Simulation summary

Crystal  Space group  Case  experiment  Method  Remark  Result
orthorhombic N$_{2}$O  Pnma, no. 62  -  -  HSE06+D3  -  volume per atom 16.1 Å³ per atom
tetragonal YTi$_{2}$Ru$_{3}$  P4/mmm, no. 123  -  -  GGA-PBEsol  -  mean density of states in a window of roughly ±0.2 eV centred on E$_{F}$ 0.382 states/eV per atom
ZnY2Pd3  P4/mmm  -  -  r²SCAN  doubtful: the k-mesh, or the interpolation on it, may be too coarse  lattice parameter a 3.433 Å; unit-cell parameter c 9.655 Å
trigonal Cs$_{2}$ReF$_{6}$  P$\bar{3}$m1, no. 164  +1.5% biaxial strain in (0001), no Poisson relaxation  -  HSE  -  calculated band-gap energy 4.24 eV
W2NiPt  Pmm2  at 2 GPa  -  PET-OMAD-S (machine-learned potential)  -  volume per atom 14.0 Å³ per atom
MnFe3Co3  Fmm2  +1.2% uniaxial strain along [010]  -  r²SCAN  -  maximum first-shell Co–neighbour separation r$_{max}$ 2.498 Å; average lateral strain -0.230 %
Au2CuAlTe4  Aem2  at 1 GPa  -  HSE  -  mean density of states in a window of roughly ±0.4 eV centred on E$_{F}$ 0.446 states/eV per atom
orthorhombic Sr$_{4}$Ag$_{3}$Ga  Pmm2, no. 25  -  -  GGA-PBEsol  -  enthalpy of formation -0.30 eV per atom
RuSi  P63/mmc  -  RuSi (phase not stated): formation enthalpy -15.9 kcal/mol (298 K)  GGA-PBEsol  -  enthalpy of formation -0.41 eV per atom
tetragonal AgCuBi$_{2}$O$_{2}$S$_{2}$  P$\bar{4}$m2, no. 115  -  -  revTPSS  -  calculated band-gap energy 0.49 eV
monoclinic TiCoNi$_{4}$Al$_{8}$  P2/m, no. 10  -  -  r²SCAN  -  net spin moment 0.13 μB per atom
B2 MnPd  Pm-3m  -1% biaxial strain in the (111) plane  -  GGA-PBEsol  not the ground state; doubtful  average v$_{F}$ 4.847 10⁵ m/s
cubic TaNb$_{2}$  Fd$\bar{3}$m, no. 227  -  -  PET-OMat-S (machine-learned potential)  -  bulk modulus 178 GPa
hexagonal BI$_{3}$  P6$_{3}$/m, no. 176  under 6 GPa pressure  -  optB86b-vdW  -  average electron effective mass 0.71 m0
cubic AgPd$_{2}$Zn  Fm$\bar{3}$m, no. 225  relaxed from Fm-3m  -  r²SCAN  -  lattice parameter a 6.222 Å; mass per unit volume 10.65 g/cm³; mean nearest-neighbour (NN) spacing 2.694 Å; shortest interatomic distance involving Pd 2.694 Å
trigonal In$_{3}$Se$_{2}$S  P3m1, no. 156  under 1.5 GPa pressure  -  rev-vdW-DF2  -  calculated E$_{g}$ (direct) 0.334 eV
monoclinic In$_{2}$C$_{3}$N$_{6}$  C2/m, no. 12  -  -  HSE12s  -  calculated band-gap energy 2.26 eV
monoclinic W$_{2}$Mo$_{2}$CrC$_{5}$  Pm, no. 6  Amm2 configuration, 0% heteroatomic pairs  -  r²SCAN  -  mean density of states in a window of roughly ±0.4 eV centred on E$_{F}$ 0.215 states/eV per atom; relative energy vs. the Amm2 ordering with 25% heteroatomic pairs 0.684 meV/atom
orthorhombic Ag$_{2}$HgSnSe$_{4}$  Pmn2$_{1}$, no. 31  +2% strain applied along the [010] axis  -  r²SCAN  -  E$_{strained}$ − E$_{unstrained}$ 1.221 meV/atom; uniaxial stress (+ tensile, − compressive) 0.719 GPa
rhombohedral Na$_{4}$KI$_{5}$  R$\bar{3}$m, no. 166  -  -  SevenNet-0 (machine-learned potential)  -  VRH shear modulus G 7.23 GPa; Hill Young's modulus E$_{H}$ 18.60 GPa; C$_{11}$ 23.09 GPa; C$_{12}$ 9.38 GPa; C$_{13}$ 10.65 GPa; C$_{33}$ 23.20 GPa
tetragonal Pb$_{2}$SeS  P4/mmm, no. 123  under biaxial strain of -0.75% in the (001) plane  -  MACE-MPA-0 (machine-learned potential)  -  volume per atom 28.5 Å³ per atom
hexagonal BaMgGa$_{4}$  P6/mmm, no. 191  -  -  r²SCAN  -  mean density of states in a window of roughly ±0.2 eV centred on E$_{F}$ 0.459 states/eV per atom
fergusonite YNbO$_{4}$  -  applied [100]–[010] shear of +2.25%  -  LDA  -  average electron effective mass 1.22 m0
BaMnSb2  P4/nmm  -  BaMnSb2 (I4/mmm): ordered moment 3.95 μB (for Mn, at 4 K, by neutron diffraction, on a single crystal)  r²SCAN  -  maximum local spin moment 4.301 μB
rhombohedral CrInF$_{6}$  R$\bar{3}$, no. 148  -  -  HSE  -  calculated band-gap energy 5.14 eV
hexagonal Na$_{3}$Ba$_{3}$As$_{2}$Bi  P$\bar{6}$2m, no. 189  under 4.5 GPa pressure  -  r²SCAN  -  hole effective mass (harmonic mean over directions) 0.290 m0
monoclinic Ag$_{2}$CdGeSe$_{3}$Te  Cm, no. 8  +1% strain applied along the [100] axis  -  GGA-PBEsol  -  E$_{strained}$ − E$_{unstrained}$ 0.331 meV/atom; uniaxial stress (+ tensile, − compressive) 0.446 GPa
tetragonal Li$_{2}$MoTe$_{4}$  I$\bar{4}$2m, no. 121  under 1 GPa pressure  -  TM  doubtful: the gap is so narrow that the bands may be crossed or inverted  calculated band-gap energy 0.13 eV
NpCl3  P63/m  -  formation enthalpy -904 kJ/mol (hexagonal, 298 K)  PET-OMat-S+D3(BJ) (machine-learned potential)  -  enthalpy of formation -1.97 eV per atom
triclinic C$_{18}$H$_{14}$O$_{2}$S$_{2}$  P$\bar{1}$, no. 2  -  -  SCC-DFTB+LJ (tight binding)  doubtful  hole effective mass (harmonic mean over directions) 5.432 m0
tetragonal Ga$_{2}$S$_{2}$Te  I4$_{1}$md, no. 109  -  -  r²SCAN  -  average electron effective mass 0.43 m0
tetragonal HfPd$_{2}$Cu  I4/mmm, no. 139  -  -  GGA-PBEsol  -  mean density of states in a window of roughly ±0.2 eV centred on E$_{F}$ 0.368 states/eV per atom; average v$_{F}$ 5.446 10⁵ m/s